Ga$_{2}$Ba$_{3}$N$_{4}$ in Pnna by r²SCAN => formation energy -0.72 eV per atom
NaSn2 in P6/mmm by isotropic Eliashberg theory in PBEsol => superconducting temperature by isotropic Eliashberg theory 2.3 K
ScTeI in P2$_{1}$/m by r2SCAN+D4 => holes' least distance to the next band, among the states near their edge 0.02 eV, hole mass in the lightest direction 0.45 mₑ, hole mass in the heaviest direction 1.16 mₑ, holes' distance to the next band at their edge 0.09 eV, mean hole mass within the layers 0.64 mₑ, distance from the electrons' edge to the other spin's 0.00 eV
AuBa$_{3}$ in Cmcm by PET-OMAD, harmonic (on a structure that the potential relaxed and DFT didn't) => lowest optical phonon at Γ (negative if imaginary) by a learned potential -10 cm⁻¹, highest phonon at Γ without the LO shift by a learned potential 84 cm⁻¹, lowest phonon among the waves that double the cell (negative if imaginary) by a learned potential -17 cm⁻¹, most imaginary phonon (negative, or 0 if there is none) by a learned potential -17 cm⁻¹, top of the phonon spectrum by a learned potential 93 cm⁻¹
BeN$_{3}$Cl in Pmma by r2SCAN+rVV10 => lowest optical vibration -18 cm⁻¹, highest vibration at Γ, with the longitudinal shift 2476 cm⁻¹
Cs2AgBiCl6 double perovskite in Fm-3m by r²SCAN => volume 31.6 Å³ per atom; vs lab value: volume 31.43 Å³/atom (293 K, diffraction)
MnMgB$_{4}$ in Cmmm by r²SCAN => density 3.90 g/cm³, energy above competing phases 7 meV/atom, cohesive energy 5.24 eV/atom, states at Fermi level 0.09 per eV per atom
Al$_{2}$GeSe$_{3}$Br$_{2}$ in P$\bar{3}$m1, element: Se by r2SCAN, with a core hole => mean Se 3d5/2 binding energy with a core hole 55.47 eV, range of the Se 3d5/2 binding energies over the sites 2.39 eV
AuNa$_{3}$ in Fm$\bar{3}$m by r²SCAN => formation energy -0.17 eV per atom
MoNbIn$_{2}$S$_{4}$ in P$\bar{6}$m2, wavelength: 633, thickness: 10 by r²SCAN => least plasma energy over polarisations 0.37 eV, width of the clear window above the lowest plasmon 0.00 eV, reflectance at 633 nm 24 %, plasmonic quality −ε1/ε2 at 633 nm 0.00, lightness L* 65, redness a* -4
2H-niobium disulfide by r²SCAN => width of the hyperbolic range of photon energy 0.13 eV, chroma C* 15, lightness L* 59, redness a* 2, yellowness b* -15, least plasma energy over polarisations 1.60 eV
CaGeSe2 in Pm by r2SCAN+rVV10 => mean mass of the heavier carrier 0.36 mₑ
Cu$_{2}$SrSi$_{2}$ in I4/mmm by r²SCAN => width of the hyperbolic range of photon energy 0.00 eV, chroma C* 2, lightness L* 68, redness a* 2, yellowness b* 0.00, least plasma energy over polarisations 5.44 eV
gallium antimonate in I4$_{1}$md by HSE06 => calculated least direct gap 2.94 eV, density 6.60 g/cm³, energy above competing phases -101 meV/atom; vs lab value: GaSbO4 (rutile, P42/mnm): density 6.54 g/cm³
HfSeS in R3m by derived from a calculation of effective masses (r2SCAN on HSE06+D3's structure, without spin-orbit coupling) => mean hole mass within the layers in r2SCAN 0.33 mₑ
delafossite CuTaN2 in R-3m by r2SCAN, of the electrons alone, at long wavelengths => refractive index 3.655, birefringence 0.405
SnCuHoCl$_{6}$ in P3 by r²SCAN => formation energy -1.65 eV per atom
BiCdO$_{5}$I in Aem2 by r2SCAN+D4 => density 6.25 g/cm³, energy above competing phases 206 meV/atom, states at Fermi level 0.11 per eV per atom
NaCuTiS3 in Pnma by r²SCAN => density 3.47 g/cm³, energy above competing phases -22 meV/atom, cohesive energy 4.33 eV/atom
In$_{2}$AsSeBr in Pmn2$_{1}$ by r²SCAN => electron effective mass 0.21 electron masses
LaBi2Te2I5 in P21/m by HSE06 with spin-orbit coupling => valley splitting of the valence edge in HSE06 0.000 meV
KBiS$_{2}$O$_{8}$ in P$\bar{3}$ by r²SCAN => magnetic moment 0.00 μB per atom
La3Si6N11 in P4bm by DD-r2SCANH with spin-orbit coupling => excess of the least direct gap over the band gap by DD-r2SCANH 0.00 eV
HgCu$_{2}$F$_{8}$ in I422 by r2SCAN+rVV10 => formation energy -1.59 eV per atom
Be$_{4}$RhGe in F$\bar{4}$3m by r²SCAN => formation energy -0.25 eV per atom
AgHg2GaTe4 in Cm by HSE06+D3 => calculated least direct gap 0.38 eV, density 7.20 g/cm³, energy above competing phases 30 meV/atom
PtV$_{7}$ in Im$\bar{3}$m by r²SCAN => density 8.59 g/cm³, cohesive energy 5.04 eV/atom, states at Fermi level 0.78 per eV per atom
InNaTe$_{2}$ in I4/mcm by r2SCAN+rVV10 => lowest optical vibration at Γ 48 cm⁻¹, highest vibration at Γ, with the longitudinal shift 194 cm⁻¹
Mg$_{3}$Tb$_{2}$Si$_{3}$O$_{12}$ in I4$_{1}$/acd by r2SCAN, of the electrons alone, at long wavelengths => refractive index 1.786, birefringence 0.021
NaLiPo in P4/nmm by r2SCAN+rVV10 => density 5.00 g/cm³, cohesive energy 2.73 eV/atom
C15 Bi$_{2}$K by r2SCAN+rVV10 => density 7.18 g/cm³, energy above competing phases -41 meV/atom, cohesive energy 2.36 eV/atom, states at Fermi level 0.38 per eV per atom
YbCu2Si2 in I4/mmm by PBEsol => phonon-limited resistivity at 300 K along the best direction 6.64 μΩ cm, ratio of the highest to the lowest resistivity by direction 1.36, phonon-limited resistivity at 77 K by Ziman's formula 1.14 μΩ cm, rise of the phonon-limited resistivity with temperature at 300 K 0.383 % per K, Drude lifetime of the electrons at 300 K 26.8 fs, plasma energy in PBEsol 4.76 eV